Formula & Space group & Case & Theory & Remark & Result & experiment \\
\hline
Ta$_2$MnPd$_9$ & P4/mmm & - & PET-OMat-S (machine-learned potential) & - & C$_{44}$ 95.28 GPa; ν$_H$ 0.306; longitudinal acoustic velocity (polycrystalline average) 4.774 km s⁻¹; aggregate shear-wave velocity V$_S$ 2.526 km s⁻¹; Debye temperature derived from elastic moduli 337.2 K & - \\
Au3GaTe4 & I-42m & - & PET-OMat-S (machine-learned potential) & - & C$_{44}$ 19.73 GPa; ν$_H$ 0.363 & - \\
YV$_2$Co$_2$ & I4/mmm & - & MACE-MPA-0 (machine-learned potential) & doubtful: it relaxed to a cell whose proportions differ from the given one's by over 8% & C$_{44}$ 41.02 GPa; ν$_H$ 0.331; longitudinal acoustic velocity (polycrystalline average) 4.297 km s⁻¹; aggregate shear-wave velocity V$_S$ 2.162 km s⁻¹; Debye temperature derived from elastic moduli 288.1 K & - \\
Zr4TiC4 & I4/m & - & PET-OMat-S (machine-learned potential) & - & C$_{44}$ 114.2 GPa; ν$_H$ 0.205; longitudinal acoustic velocity (polycrystalline average) 7.466 km s⁻¹; aggregate shear-wave velocity V$_S$ 4.546 km s⁻¹; Debye temperature derived from elastic moduli 621.1 K & - \\
Ti2Sn3S6Se4 & P3m1 & - & PET-OMat-S+D3(BJ) (machine-learned potential) & - & C$_{44}$ 10.55 GPa; ν$_H$ 0.265 & - \\
In8As7Sb & I-42m & - & MACE-MPA-0 (machine-learned potential) & - & C$_{44}$ 28.50 GPa; ν$_H$ 0.327; Vickers hardness predicted by an empirical model 2.919 GPa; longitudinal acoustic velocity (polycrystalline average) 3.759 km s⁻¹; aggregate shear-wave velocity V$_S$ 1.905 km s⁻¹; Debye temperature derived from elastic moduli 203.5 K & - \\
Hf$_2$MnAu$_9$ & P4/mmm & - & PET-OMat-S (machine-learned potential) & - & C$_{44}$ 13.21 GPa; ν$_H$ 0.447; longitudinal acoustic velocity (polycrystalline average) 3.010 km s⁻¹; aggregate shear-wave velocity V$_S$ 0.933 km s⁻¹; Debye temperature derived from elastic moduli 120.0 K & - \\
Mg$_4$Pt$_2$PdZn & R-3m & - & PET-OMat-S (machine-learned potential) & - & C$_{44}$ 28.41 GPa; ν$_H$ 0.359; longitudinal acoustic velocity (polycrystalline average) 3.969 km s⁻¹; aggregate shear-wave velocity V$_S$ 1.862 km s⁻¹; Debye temperature derived from elastic moduli 245.9 K & - \\
BeZn3Te4 & I-42m & - & PET-OMAD-S+D3(BJ) (machine-learned potential) & - & C$_{44}$ 37.66 GPa; ν$_H$ 0.288; longitudinal acoustic velocity (polycrystalline average) 4.010 km s⁻¹; aggregate shear-wave velocity V$_S$ 2.189 km s⁻¹; Debye temperature derived from elastic moduli 247.2 K & - \\
Mg$_2$SrUO$_6$ & R-3 & - & MACE-MPA-0 (machine-learned potential) & - & C$_{44}$ 36.14 GPa; ν$_H$ 0.312; longitudinal acoustic velocity (polycrystalline average) 5.696 km s⁻¹; aggregate shear-wave velocity V$_S$ 2.979 km s⁻¹; Debye temperature derived from elastic moduli 408.7 K & - \\
CsFe$_2$As$_2$ & I4/mmm & - & PET-OMat-S (machine-learned potential) & - & C$_{44}$ 25.27 GPa; ν$_H$ 0.233; longitudinal acoustic velocity (polycrystalline average) 3.205 km s⁻¹; aggregate shear-wave velocity V$_S$ 1.892 km s⁻¹; Debye temperature derived from elastic moduli 221.5 K & Debye temperature = 275 K (ThCr2Si2-type tetragonal, single crystal, calorimetric, specific heat) \\
Co4Pt5Cu & P4/mmm & - & MACE-MPA-0 (machine-learned potential) & - & C$_{44}$ 121.6 GPa; ν$_H$ 0.306; longitudinal acoustic velocity (polycrystalline average) 4.792 km s⁻¹; aggregate shear-wave velocity V$_S$ 2.533 km s⁻¹; Debye temperature derived from elastic moduli 353.2 K & - \\
FeCo$_2$In & P4/mmm & - & MACE-MPA-0 (machine-learned potential) & - & C$_{44}$ 129.8 GPa; ν$_H$ 0.306; longitudinal acoustic velocity (polycrystalline average) 5.512 km s⁻¹; aggregate shear-wave velocity V$_S$ 2.912 km s⁻¹; Debye temperature derived from elastic moduli 406.9 K & - \\
Al$_3$PAs$_2$ & P-3m1 & - & PET-OMat-S (machine-learned potential) & - & C$_{44}$ 53.58 GPa; ν$_H$ 0.282; longitudinal acoustic velocity (polycrystalline average) 6.071 km s⁻¹; aggregate shear-wave velocity V$_S$ 3.347 km s⁻¹; Debye temperature derived from elastic moduli 425.1 K & - \\
Cu$_3$Co$_4$Si & I4/mmm & - & PET-OMat-S (machine-learned potential) & - & C$_{44}$ 133.0 GPa; ν$_H$ 0.341; longitudinal acoustic velocity (polycrystalline average) 5.535 km s⁻¹; aggregate shear-wave velocity V$_S$ 2.718 km s⁻¹; Debye temperature derived from elastic moduli 407.9 K & - \\
Ag$_9$Au & P4/m & - & EAM (force field) & - & C$_{44}$ 47.94 GPa; ν$_H$ 0.364; longitudinal acoustic velocity (polycrystalline average) 3.576 km s⁻¹; aggregate shear-wave velocity V$_S$ 1.653 km s⁻¹; Debye temperature derived from elastic moduli 215.6 K & - \\
PbHg$_3$S$_4$ & P-43m & - & r²SCAN & - & C$_{44}$ 3.86 GPa; ν$_H$ 0.457; longitudinal acoustic velocity (polycrystalline average) 2.895 km s⁻¹; aggregate shear-wave velocity V$_S$ 0.813 km s⁻¹; Debye temperature derived from elastic moduli 90.71 K & - \\
Sn$_2$Ge$_5$Se$_7$ & R-3m & - & MACE-MPA-0 (machine-learned potential) & - & C$_{44}$ 46.27 GPa; ν$_H$ 0.292; longitudinal acoustic velocity (polycrystalline average) 4.080 km s⁻¹; aggregate shear-wave velocity V$_S$ 2.212 km s⁻¹; Debye temperature derived from elastic moduli 254.8 K & - \\
chromium(IV) oxide & R3m & - & r2SCAN+D3(BJ) & - & C$_{44}$ 11.74 GPa; ν$_H$ 0.266 & - \\
InGa2Al3As6 & P3m1 & on the lattice of InGa2Al3P6 & PET-OMat-S (machine-learned potential) & - & C$_{44}$ 25.01 GPa; ν$_H$ 0.366; longitudinal acoustic velocity (polycrystalline average) 5.348 km s⁻¹; aggregate shear-wave velocity V$_S$ 2.458 km s⁻¹; Debye temperature derived from elastic moduli 295.4 K & - \\
PtNi$_2$CuTi$_4$ & P4mm & - & r²SCAN & - & C$_{44}$ 62.68 GPa & - \\
VW$_2$AlC$_2$ & P6$_3$/mmc & - & PET-OMat-S (machine-learned potential) & - & C$_{44}$ 128.2 GPa; ν$_H$ 0.283; longitudinal acoustic velocity (polycrystalline average) 6.095 km s⁻¹; aggregate shear-wave velocity V$_S$ 3.354 km s⁻¹; Debye temperature derived from elastic moduli 487.4 K & - \\
Hf2CrAg & P4/mmm & - & MACE-MPA-0 (machine-learned potential) & - & C$_{44}$ 43.58 GPa; ν$_H$ 0.334; longitudinal acoustic velocity (polycrystalline average) 3.629 km s⁻¹; aggregate shear-wave velocity V$_S$ 1.812 km s⁻¹; Debye temperature derived from elastic moduli 229.9 K & - \\
CrMnPt$_4$Al$_2$ & P4/mmm & - & SevenNet-l3i5 (machine-learned potential) & not the ground state & C$_{44}$ 67.96 GPa; ν$_H$ 0.391; longitudinal acoustic velocity (polycrystalline average) 4.306 km s⁻¹; aggregate shear-wave velocity V$_S$ 1.823 km s⁻¹; Debye temperature derived from elastic moduli 250.6 K & - \\
ordered Mg$_2$Zr$_{0.5}$Ti$_{0.5}$FeRh$_4$ & I4/mmm & - & PET-OMat-S (machine-learned potential) & - & C$_{44}$ 78.94 GPa; ν$_H$ 0.305; longitudinal acoustic velocity (polycrystalline average) 5.479 km s⁻¹; aggregate shear-wave velocity V$_S$ 2.904 km s⁻¹; Debye temperature derived from elastic moduli 392.9 K & - \\
Al$_4$Ni$_3$Ag & P-4m2 & - & EAM (force field) & - & C$_{44}$ 51.92 GPa; ν$_H$ 0.345 & - \\
Fe$_7$Ir & P4/mmm & - & PET-OMat-S (machine-learned potential) & - & C$_{44}$ 105.2 GPa; ν$_H$ 0.258; longitudinal acoustic velocity (polycrystalline average) 5.106 km s⁻¹; aggregate shear-wave velocity V$_S$ 2.916 km s⁻¹; Debye temperature derived from elastic moduli 419.6 K & - \\
MnV5Cr2 & I4/mmm & on the lattice of TiV5Cr2 & PBEsol & - & C$_{44}$ 21.65 GPa; largest atomic spin magnetic moment 0.000 Bohr magnetons; longitudinal acoustic velocity (polycrystalline average) 5.924 km s⁻¹; aggregate shear-wave velocity V$_S$ 2.501 km s⁻¹; Debye temperature derived from elastic moduli 360.1 K & - \\
NiMn$_2$TiO$_6$ & R3 & - & PET-OMat-S (machine-learned potential) & - & C$_{44}$ 70.93 GPa; ν$_H$ 0.298; longitudinal acoustic velocity (polycrystalline average) 7.340 km s⁻¹; aggregate shear-wave velocity V$_S$ 3.939 km s⁻¹; Debye temperature derived from elastic moduli 596.9 K & - \\
VIr3 & Pm-3m & at 2 GPa & LDA & - & C$_{44}$ 304.4 GPa; ν$_H$ 0.230; longitudinal acoustic velocity (polycrystalline average) 6.068 km s⁻¹; aggregate shear-wave velocity V$_S$ 3.596 km s⁻¹; Debye temperature derived from elastic moduli 499.8 K & - \\
La$_2$Pt$_2$In & P4/mbm & - & PBEsol & - & C$_{44}$ 42.21 GPa; ν$_H$ 0.341; longitudinal acoustic velocity (polycrystalline average) 3.555 km s⁻¹; aggregate shear-wave velocity V$_S$ 1.747 km s⁻¹; Debye temperature derived from elastic moduli 202.9 K & - \\
FeRuPt4Ni4 & P4mm & - & PET-OMat-S (machine-learned potential) & - & C$_{44}$ 115.7 GPa; ν$_H$ 0.322; longitudinal acoustic velocity (polycrystalline average) 4.749 km s⁻¹; aggregate shear-wave velocity V$_S$ 2.435 km s⁻¹; Debye temperature derived from elastic moduli 343.4 K & - \\